First-principles data

[PBE] NbMo2 [Fmmm], Ta substituting for Nb, 25% Ta: cell parameter a = 3.207 Å, unit-cell parameter b = 4.560 Å, unit-cell parameter c = 13.53 Å, average nearest-neighbor distance at the 8-coordinate dopant site = 2.795 Å, change in average atomic volume = 0.181 %
[LDA] BaZn2As2 [Pnma]: cell parameter a = 9.734 Å, unit-cell parameter b = 4.189 Å, unit-cell parameter c = 10.65 Å, density = 6.393 g/cm3, average nearest-neighbor distance = 2.612 Å, shortest interatomic distance = 2.453 Å [experimental value: a = 10.01, b = 4.246, c = 10.91 Å (diffraction, on the paper's own axes)]
[PBE+D3(BJ)] Sn2S2SeTe [P3m1], substitutional Sb impurity at the Te site, at a (0001) biaxial strain of +1% (ordered structure's axes), site fraction 1/4: cell parameter a = 3.837 Å, unit-cell parameter c = 11.92 Å, average nearest-neighbor distance at the 3-coordinate dopant site = 3.024 Å, change in average atomic volume = -0.113 %
[r2SCAN] thenardite (Na2SO4), substitutional Pt impurity at the Na site, 1 of 8 replaced: cell parameter a = 5.893 Å, unit-cell parameter b = 9.824 Å, unit-cell parameter c = 12.08 Å, average nearest-neighbor distance at the 6-coordinate dopant site = 2.537 Å, change in average atomic volume = 1.016 %